Calculated properties

| formula | space group | method | remark | result | measured |
|---|---|---|---|---|---|
| Cu3AsSe4 | I-42m | r2SCAN | - | number of electrons in occupied 3d states per Cu atom 9.7; centroid of the occupied Cu 3d PDOS (E_F = 0) -2.41 eV; number of electrons in occupied 4s states per As atom 1.7; centroid of the occupied As 4s PDOS (E_F = 0) -12.29 eV; number of electrons in occupied 4p states per As atom 2.8; number of electrons in occupied 4p states per Se atom 4.6 | - |
| MoNi4Ru | Cmcm | r2SCAN | - | Mo-site V_zz 0.66 ×10²¹ V/m²; EFG asymmetry (Mo) 0.48; absolute value of eQV_zz/h at the molybdenum nucleus 0.352 MHz; max. NQR freq. (Mo) 0.101 MHz; Ru-site V_zz 2.21 ×10²¹ V/m²; EFG asymmetry (Ru) 0.54 | - |
| Eu3Cu2Zn2P4 | P-3m1 | r2SCAN | - | CIELAB lightness 69; CIELAB a* -3; color parameter b* -1; chroma (C*_ab) 3 | - |
| Gd2ZnTiO6 | P21/c | r2SCAN | - | mean atoms-in-molecules (AIM) basin volume for Gd 14.0 Å3; mean atoms-in-molecules (AIM) basin volume for Zn 8.5 Å3; mean atoms-in-molecules (AIM) basin volume for Ti 6.7 Å3; mean atoms-in-molecules (AIM) basin volume for O 12.2 Å3 | - |
| Eu2Ti2O7 | Fd-3m | r2SCAN | - | Ti-site V_zz 3.60 ×10²¹ V/m²; EFG asymmetry (Ti) 0.00; absolute value of eQV_zz/h at the titanium nucleus 21.5 MHz; max. NQR freq. (Ti) 4.61 MHz | - |
| CoAuSe2 | P21/m | r2SCAN | - | nearest-neighbour bond length d(Co–Se) 2.36 Å; nearest-neighbour bond length d(Au–Se) 2.43 Å | - |
| Rb2Hg2Te2S | C2/m | r2SCAN+rVV10 | - | mean atoms-in-molecules (AIM) basin volume for Rb 29.8 Å3; mean atoms-in-molecules (AIM) basin volume for Hg 28.2 Å3; mean atoms-in-molecules (AIM) basin volume for Te 47.4 Å3; mean atoms-in-molecules (AIM) basin volume for S 31.8 Å3 | - |
| Sr2SnO4 | Cmce | r2SCAN shifted to the HSE06 gap | - | E_onset (direct absorption, α = 1/μm) 4.90 eV; computed absorption onset relative to the band gap 0.29 eV; E_onset (direct absorption, α = 10/μm) 5.63 eV; direct-transition absorption coefficient α(589 nm) 0.00 per μm; theoretical maximum power conversion efficiency of a 0.5 μm thick solar cell from direct absorption 0.0 % | - |
| TlIF6 | R-3m | r2SCAN | - | m_e* 1.20 m_e | - |
| Cr3Al8 | C2/m | r2SCAN | - | mean net atomic charge of Cr from Bader analysis -0.24 e; mean net atomic charge of Al from Bader analysis 0.09 e | - |
| Mg5Pt6Zn | Cmmm | r2SCAN | - | Zn-site V_zz -1.84 ×10²¹ V/m²; EFG asymmetry (Zn) 0.11; absolute value of eQV_zz/h at the zinc nucleus 5.44 MHz; max. NQR freq. (Zn) 1.63 MHz | - |
| Cr2F5 | C2/c | r2SCAN+U | - | Curie-Weiss temperature θ_CW -12 K | Curie-Weiss temperature -95 K (from the magnetic susceptibility) |
| LaVF6 | Fm-3m | r2SCAN+U | - | absolute value of eQV_zz/h at the vanadium nucleus 10.7 MHz; max. NQR freq. (V) 2.29 MHz; F-site V_zz 7.02 ×10²¹ V/m²; EFG asymmetry (F) 0.25 | - |
| Sr2MgCu3As4 | P-4m2 | r2SCAN | metallic, and in good metals electrons carry most of the heat | bulk-to-shear modulus ratio 1.87; longitudinal wave velocity 4.64 km s⁻¹; shear-wave speed c_s 2.60 km s⁻¹; Debye sound velocity v_D 2.89 km s⁻¹; θ_Debye 319 K; minimum lattice thermal conductivity κ_min 0.75 W m-1 K-1 | - |
| Ba2RhZn | R3m | r2SCAN+rVV10 | - | bulk elastic modulus 19 GPa | - |
| EuNi5As3 | Cmcm | r2SCAN | - | Eu-site V_zz 1.47 ×10²¹ V/m²; EFG asymmetry (Eu) 0.66; absolute value of eQV_zz/h at the europium nucleus 32.1 MHz; max. NQR freq. (Eu) 8.97 MHz | - |
| Sr2Eu2P2O | I4/mmm | r2SCAN+rVV10 | - | mean net atomic charge of Sr from Bader analysis 1.42 e; mean net atomic charge of Eu from Bader analysis 1.34 e; mean net atomic charge of P from Bader analysis -2.03 e; mean net atomic charge of O from Bader analysis -1.46 e | - |
| ordered ZnSnSb0.5As1.5 | C2 | r2SCAN+rVV10 | - | mean atoms-in-molecules (AIM) basin volume for Zn 16.7 Å3; mean atoms-in-molecules (AIM) basin volume for Sn 25.9 Å3; mean atoms-in-molecules (AIM) basin volume for Sb 35.8 Å3; mean atoms-in-molecules (AIM) basin volume for As 30.0 Å3 | - |
| Ca4In2N | I41/amd | r2SCAN | - | stiffness coefficient c11 90.6 GPa; stiffness coefficient c12 30.4 GPa; stiffness coefficient c13 28.4 GPa; stiffness coefficient c33 76.5 GPa; stiffness coefficient c44 42.8 GPa; stiffness coefficient c66 43.4 GPa | - |
| YCo4Si2 | P42/mnm | r2SCAN | - | nearest-neighbour bond length d(Co–Si) 2.35 Å; nearest-neighbour bond length d(Y–Si) 2.81 Å | - |
| Ti4FeCo5 | P4/mmm | r2SCAN | - | mean atoms-in-molecules (AIM) basin volume for Ti 9.8 Å3; mean atoms-in-molecules (AIM) basin volume for Fe 11.8 Å3; mean atoms-in-molecules (AIM) basin volume for Co 15.8 Å3 | - |
| LaRh5P2 | Immm | r2SCAN | - | mean net atomic charge of La from Bader analysis 1.62 e; mean net atomic charge of Rh from Bader analysis -0.27 e; mean net atomic charge of P from Bader analysis -0.14 e | - |
| Rb3CmBr6 | P21/c | r2SCAN+rVV10 | - | spin splitting between the valence band edges 0.30 eV; onset of opposite-spin states above the bottom of the conduction band 1.06 eV | - |
| HfTaP | Pnma | r2SCAN | - | Fermi-level DOS including spin-orbit effects 0.40 per eV per atom; atomization energy per atom with SOC 6.71 eV/atom | - |